formula & space group & case & measured & theory & remark & result \\
\hline
orthorhombic HfSnS$_{4}$ & Pmc2$_{1}$, orthorhombic & two-dimensional structure, 1L & - & HSE06+BSE & - & exciton binding energy (lowest direct state) 0.588 eV; energy of the lowest optically active exciton 1.378 eV \\
tetragonal BaAl$_{2}$S$_{4}$ & P4/nbm, tetragonal & (100)-oriented surface, 3.8 Å thick & - & HSE06+BSE & - & exciton binding energy (lowest direct state) 1.600 eV; energy of the lowest optically active exciton 2.960 eV \\
wolframite-type MgMoO$_{4}$ & - & - & MgMoO4 (C2/m): refractive index = 1.82 (powder, at 589 nm, least principal value, grain immersion in white light) & HSE06+BSE & - & exciton binding energy (lowest direct state) 0.715 eV; energy of the lowest optically active exciton 3.309 eV; index of refraction at 589 nm (excitons included) 2.397 \\
rhombohedral HfS$_{2}$ & R-3m, rhombohedral & two-dimensional structure, 1L & - & HSE06+BSE & - & exciton binding energy (lowest direct state) 0.673 eV; energy of the lowest optically active exciton 2.201 eV \\
rhombohedral Ca$_{3}$V$_{2}$O$_{8}$ & R-3m, rhombohedral & - & Ca3V2O8 (R3c): refractive index = 1.89 (single crystal) & HSE06+BSE & - & exciton binding energy (lowest direct state) 1.756 eV; energy of the lowest optically active exciton 3.953 eV; absorption edge at α = 10 μm⁻¹ 3.853 eV; reflectance at 589 nm 12.04 %; refractive index at a wavelength of 589 nm 2.062 \\
fergusonite LuNbO$_{4}$ & C2/c, monoclinic & - & - & HSE06+BSE & doubtful & exciton binding energy (lowest direct state) 0.838 eV; energy of the lowest optically active exciton 4.975 eV; index of refraction at 589 nm (excitons included) 2.237 \\
orthorhombic BeZn$_{2}$S$_{3}$ & Imm2, orthorhombic & (010)-oriented surface, 5.5 Å thick & - & HSE06+BSE & - & exciton binding energy (lowest direct state) 0.898 eV; energy of the lowest optically active exciton 2.746 eV \\
monoclinic AlGaS$_{2}$F$_{2}$ & Pm, monoclinic & - & - & HSE06+BSE & - & exciton binding energy (lowest direct state) 0.635 eV; energy of the lowest optically active exciton 4.547 eV; index of refraction at 589 nm (excitons included) 2.103 \\